DFT results

With SG4, we obtain for YAu5Al2 in No. 139 a calculated energy gap of 0.00 eV.
With PBEsol, we obtain for LaHgGa in No. 194 a lowest Γ-point phonon frequency excluding acoustic modes (imaginary reported as negative) of -131.5 1/cm.
Calculations on CoPt7 in No. 139 (+1.6% (001) biaxial strain, out-of-plane dimension fixed) with PBEsol (remark: doubtful) yield a strain energy of 13.44 meV/atom.
With mBJ, we obtain for SnSi3O6 in R-3 a calculated energy gap of 1.84 eV.
Calculations on La4GeAsTe2 in P2/m (+1% biaxial strain in the (010) plane) with r²SCAN yield a maximum first-shell bond length around tellurium of 3.362 angstrom and a perpendicular strain ε⊥ along the (010) normal of -0.696 %.
Calculations on LiFeBr2I2 in No. 5 with PBEsol (remark: doubtful) yield a conduction-band effective mass of 3.79 m₀.
Calculations on Sr3NiBi2O9 in No. 164 with r²SCAN yield an electronic density of states near the Fermi level (within about 0.4 eV) of 0.099 states/eV per atom.
With PBEsol, we obtain for RbCNS in No. 57 a density of 2.618 g/cm^3, an average nearest-neighbour interatomic distance of 1.769 angstrom, an a of 6.799 angstrom, a b-axis length of 6.769 angstrom, a length of lattice vector c of 7.915 angstrom and a mean bond length between the Rb site and its 4 nearest neighbours of 3.088 angstrom. Measurements on it find a = 6.837, b = 6.886, c = 8.01 Å (X-ray diffraction, on the paper's own axes).